First-principles data

We ran GGA-PBEsol on 2H-cuprous aluminate in P63/mmc, No. 194 and found that its heat of formation is -2.12 eV/atom.

We ran PBE0@PBE on a sheet of WMoSe4 in Pmma (1 layer) and found that its calculated band gap is 2.77 eV. Measurements on Mo0.5W0.5Se2 (monolayer, P63/mmc) find an optical gap of 1.57 eV (monolayer, 300 K, photoluminescence).

We ran GGA-PBEsol on the (11-20) facet of ZrWN2 (zirconium tungsten nitride) in P-6m2, No. 187 (7.3 Å film) and found that its calculated band gap is 0.00 eV.

We ran DFT-LDA on NbV2B3 in I4/mmm and found that its crystal density is 6.142 g/cm3, its avg. NN distance r_NN is 2.109 Å, its unit-cell parameter a is 3.076 Å, its c-axis length is 12.98 Å, its mean bond length at the V site for 6-fold coordination is 2.161 Å and its mean bond length at the Nb site for 6-fold coordination is 2.194 Å.

When the (110) facet of Mn2ZnAl intermetallic in P4/mmm, No. 123 (3.8 Å film) is calculated with GGA-PBEsol, the work function φ is 4.43 eV.

When ordered Hf0.5Zr0.25Ti0.25O2 in P1, No. 1 is calculated with GGA-PBE, the ΔH_mix relative to HfZrO4 (Pc) and HfTiO4 (Pc) is 11.25 meV/atom.

We ran GGA-PBEsol on a Br-for-S substitution in a sheet of tantalum disulfide (under +1% of biaxial strain in its plane, 1 in 24) (remark: doubtful) and found that its work function φ is 5.80 eV.

We ran r2SCAN meta-GGA on the (11-20) TaSi3C2Ge2 surface in P3m1, No. 156 (5.1 Å film) and found that its work function φ is 4.68 eV.

We ran GGA-PBE on the (001) facet of RuIn3 intermetallic in P42/mnm, No. 136 (3.6 Å film) (remark: doubtful: it includes the strain energy of another functional's geometry) and found that its specific surface energy is 1.14 J m-2.

When the (100) ordered Si1.5Ge0.5C surface in I-4m2, No. 119 (9.8 Å film) is calculated with PET-OMAD-S (machine-learned potential), the specific surface energy is 1.30 J m-2.

When the (100) surface of Ti2Co4AgAl in Cmmm (12.1 Å film) is calculated with GGA-PBEsol, the DOS within ~0.2 eV of E_F is 0.607 states/eV per atom.

We ran PET-MAD-S 1.6+D3(BJ) (machine-learned potential) on ordered In0.5Ga0.5S in P63mc, No. 186 and found that its elastic modulus C44 is 11.01 GPa.